Formula & Symmetry & Case & Theory & Remark & Result & expt. \\
\hline
C1 Co2 Mg1 Ru1 & P4/mmm, No. 123 & under biaxial strain of -3% in the (001) plane & PBEsol+DMFT & - & theoretical band gap Eg 0.00 eV & - \\
NbW2Mo4 & I4mm & - & r2SCAN+rVV10 & - & electronic density of states near the Fermi level (within about 0.2 eV) 0.416 states/eV per atom & - \\
Ba1 Cd1 O2 & P4/mmm, No. 123 & - & LDA & - & average volume per atom 16.6 A^3/atom & Ba1 Cd1 O2 (Pnma): volume = 16.86 Å³/atom (diffraction) \\
Mo1 Pd3 Si5 & P3m1, No. 156 & - & PET-OMat-S (machine-learned potential) & - & average volume per atom 16.4 A^3/atom & - \\
Ag3 S1 Se3 Ta1 & R3m, No. 160 & under biaxial strain of +1% in the (112̄0) plane & PBEsol & - & electron effective mass m* 0.44 m0 & - \\
IrN2 & P21/c & -2.25% biaxial strain in the (100) plane & LDA & - & theoretical smallest direct gap 0.953 eV & - \\
Ge1 P3 Zr2 & P4̄m2, No. 115 & - & r2SCAN & - & electronic density of states near the Fermi level (within about 0.2 eV) 0.297 states/eV per atom & - \\
As1 K5 Li1 Sb1 & R3m, No. 160 & - & HSE06 & - & average volume per atom 35.4 A^3/atom & - \\
monoclinic CaGe₂O₅ & - & at a pressure of 16 GPa & r2SCAN & - & harmonic average of the effective mass of holes over crystal directions 2.685 m0; median energy of optical transitions 11.44 eV & - \\
As5 B6 Sb1 & Pm, No. 6 & - & PBEsol+D3(BJ) & - & harmonic average of the effective mass of holes over crystal directions 0.243 m0 & - \\
Bi1 Li2 O6 Ta1 & R3, No. 146 & - & SevenNet-0 (machine-learned potential) & - & bulk modulus K 90 GPa & - \\
ZrTe (zirconium monotelluride) & P6₃mc, No. 186 & - & rMS-RPBEl & - & heat of formation -0.39 eV per atom & - \\
La2VNiO6 & R-3 & -1% biaxial strain in the (0001) plane & HSE06 & not the ground state & total magnetic moment per atom 0.30 μB per atom & - \\
Si1 Zn2 & Fm3̄m, No. 225 & - & TM & - & average volume per atom 16.0 A^3/atom & - \\
Co8 Fe2 Nb1 W1 & P4̄m2, No. 115 & +2.25% biaxial strain in (100), no Poisson relaxation & PBEsol & doubtful & strain energy Es 18.70 meV/atom & - \\
Fe2 Ge2 Y1 & I4/mmm, No. 139 & under biaxial strain of +0.75% in the (001) plane & PBEsol+DMFT & - & largest screened d-shell local moment in the paramagnetic phase 0.553 μB; maximum equal-time d-shell moment 1.816 μB; effective mass enhancement 1.611 & - \\
urea phase IV (CH₄N₂O) & - & at a pressure of 1 GPa & r2SCAN+D3(BJ) & without LO-TO splitting & top zone-centre optical mode 3612 cm-1 & - \\
N2 O1 Ta1 Y1 & Fmmm, No. 69 & lattice parameters set to LaTaN₂O values & SCAN & doubtful & electron effective mass m* 0.42 m0 & - \\
Ti3Zn & I4/mmm & - & PET-OMAD-S (machine-learned potential) & - & average volume per atom 15.6 A^3/atom & - \\
Fe1 La2 Sc1 Se6 & Fm3̄m, No. 225 & lattice parameters set to La₂FeAlSe₆ values & PBEsol & doubtful & max. atomic spin moment ms 0.868 μB & - \\
Ca2 Ge1 Si1 Sr2 & Imma, No. 74 & - & HSE06 & - & lattice parameter along the a axis 6.997 Å; lattice parameter b 6.997 Å; lattice parameter c 15.55 Å; ρ_calc 3.107 g/cm3; mean NN distance 3.078 Å; d_min(Ge–first shell) 3.054 Å & - \\
hcp Ni & P63/mmc & -2% biaxial strain in the (10-10) plane & PBEsol & - & total magnetic moment per atom 0.59 μB per atom & unstrained Ni (fcc, Fm-3m): saturation moment per atom = 0.604 μB (0 K) \\
Re2Co2Pd2GaAl & P-4m2 & - & HSE06 & - & total magnetic moment per atom 0.76 μB per atom & - \\
VCu3 & Pmmn & - & PET-OMat-S (machine-learned potential) & - & heat of formation 0.15 eV per atom & - \\